DFT results

Compound; Symmetry; System; Functional; Result; expt.
Ca3V2Si3O12 garnet; -; -; r2SCAN+U; mean atomic volume 11.0 Å^3/atom; -
Mn3TeO6; R-3, no. 148; -; HSE; "calculated direct band gap 2.69 eV; calculated fundamental gap including spin–orbit effects 2.70 eV; calculated density 5.33 g/cc; energy above the convex hull of competing phases 17 meV/atom"; optical gap 2.6 eV (from a plot for an indirect gap, at room temperature, by diffuse reflectance, on a powder), density 5.31 g/cm³ (Mg3TeO6 type, X-ray density)
HfTiInN; P-3m1; -; r²SCAN; "Λ_50 at 300 K (phonon BTE, r2SCAN) 33.6 nm; relative weight of four-phonon processes in the scattering of heat-conducting phonons at 300 K (r2SCAN Boltzmann transport) 8.7 %"; -
ScFe4Si2; Pnnm, no. 58; -; r²SCAN; formation energy -0.39 eV/atom; -
orthorhombic YCrO3; -; -; r²SCAN; calculated Kane energy at the minimum direct band gap 0.00 eV; -
ScAlCO; R-3m, no. 166; -; HSE; formation energy -1.84 eV/atom; -
ZnBe2Te3; Cc, no. 9; -; HSE; "calculated direct band gap 3.11 eV; calculated fundamental gap including spin–orbit effects 2.44 eV; calculated density 5.29 g/cc; energy above the convex hull of competing phases 14 meV/atom"; -
HfZr5Si4; P4/m; (111) surface; r²SCAN; work function Φ 4.07 eV; -
Li3BiO4; Pnma, no. 62; -; r²SCAN; compression modulus 57 GPa; -
TbScGe; I4/mmm; -; r²SCAN; mean atomic volume 23.3 Å^3/atom; -
SnVO4; Cmmm; -; r²SCAN; "Λ_50 at 300 K (phonon BTE, r2SCAN) 23.0 nm; relative weight of four-phonon processes in the scattering of heat-conducting phonons at 300 K (r2SCAN Boltzmann transport) 7.8 %"; -
Fe7Ga3; C2/m, no. 12; -; r²SCAN; "maximum local magnetic moment 2.72 μB; magnetic polarization J 1.67 T; spin polarization ratio at the Fermi energy (absolute value) 20 %; FM stabilisation energy against the most favourable competing order 46 meV per magnetic atom"; -